DFT results

We ran GLLB-SC on trigonal Cd3Zn3Se2Te4 (space group No. 156) (+3% [1-100] uniaxial strain) and found that its theoretical band gap is 0.59 eV.
When rhombohedral BiFeO3 (space group No. 160) is calculated with PBEsol, the lattice constant a is 5.421 Å, the lattice constant c is 6.866 Å, the density is 8.919 g/cm³, the mean distance to the nearest neighbour is 1.987 Å, the shortest distance from O to its first shell of neighbours is 1.915 Å and the longest distance from O to its first shell of neighbours is 1.970 Å. Experimentally, BiFeO3 (phase not stated) has a density of 8.38 g/cm³ (ceramic, X-ray density, nominal composition, minor impurity phases present, X-ray diffraction).
We ran WC on rocksalt HfN (space group No. 225) and found that its density of states within about 0.2 eV of the Fermi level is 0.301 states/eV per atom and its mean Fermi velocity is 10.98 10⁵ m/s.
When monoclinic CaScGa8 (space group No. 12) (lattice parameters set to BaScGa8 values) is calculated with optB88-vdW (remark: doubtful), the density of states within about 0.2 eV of the Fermi level is 0.440 states/eV per atom.
We ran PBE on hexagonal Ti2V2AlN3 (space group No. 186) (pressurized to 12 GPa) and found that its density of states within about 0.4 eV of the Fermi level is 0.551 states/eV per atom.
We ran LDA on trigonal NbW3CrN5 (space group No. 156) and found that its theoretical band gap is 0.00 eV.
We ran PBEsol on monoclinic YSc5GaN7 (space group No. 8) (+0.8% biaxial strain parallel to (001)) and found that its volume is 11.6 Å³/atom.
When rhombohedral Al5P4As (space group No. 160) is calculated with PBE, the static dielectric constant is 10.6.
When WC-type NbN (-0.5% [0001] uniaxial strain) is calculated with PBE, the lowest optical phonon at the zone centre (negative if imaginary) is 513.6 cm⁻¹.
When monoclinic RuRh (space group No. 12) is calculated with PBEsol, the volume is 13.4 Å³/atom.
When rhombohedral AlB3N4 (space group No. 160) (pressurized to 4.5 GPa) is calculated with HSE06+D3(BJ), the theoretical smallest direct gap is 5.395 eV.
When tetragonal SnO2 (space group No. 137) is calculated with PBE+U, the lowest optical phonon at the zone centre (negative if imaginary) is 91.27 cm⁻¹.
We ran rigid-ion Morse (force field) on hexagonal TiSiO4 (space group No. 187) and found that its volume is 20.0 Å³/atom.
We ran PBEsol on tetragonal BaTiO3 (space group P4mm) (+1.6% uniaxial strain along [001]) and found that its theoretical band gap is 1.77 eV. In the lab, BaTiO3 (P4mm) shows a band gap of 3.2 eV (undoped).
When rhombohedral Gd4Fe3B6 (space group No. 166) is calculated with PBE+U, the lattice constant a is 5.361 Å and the lattice constant c is 22.08 Å.
We ran r2SCAN on rhombohedral ThAl2C (space group No. 166) and found that its density of states within about 0.4 eV of the Fermi level is 0.441 states/eV per atom.
We ran HSE06 on trigonal HgTe (space group No. 154) and found that its theoretical band gap is 0.74 eV. When HgTe (F-43m) is measured, the band gap is 0 eV (a semimetal, at an unstated temperature).
We ran r2SCAN on B20 FeSi (-4.5% [111] uniaxial strain) (remark: without LO-TO splitting) and found that its highest zone-center phonon frequency is 536 cm-1. When unstrained FeSi (cubic B20, P213) is measured, the highest zone-centre phonon is 436 cm⁻¹ (Raman scattering).
When tetragonal FePt3 (space group No. 123) (uniaxial ε_[001] = +1.6%, ε⊥ = 0) is calculated with PBEsol, the mean distance to the nearest neighbour is 2.734 Å, the shortest distance from Pt to its first shell of neighbours is 2.734 Å and the longest distance from Pt to its first shell of neighbours is 2.741 Å.
We ran PBE on Ti4In2BO (space group P-3m1) and found that its theoretical band gap is 0.00 eV.
We ran LDA on hexagonal In4Se3S (space group No. 187) and found that its formation energy is -0.54 eV/atom.
We ran PBEsol on delta-Pd2Al3 (+1.5% biaxial strain parallel to (11-20)) (remark: doubtful) and found that its energy relative to the unstrained cell is 5.180 meV/atom.
When YSc2In2N5 (space group R-3m) is calculated with PBE, the volume is 12.8 Å³/atom.
When orthorhombic Hf2W (space group No. 65) is calculated with PBEsol, the density of states within about 0.2 eV of the Fermi level is 1.329 states/eV per atom.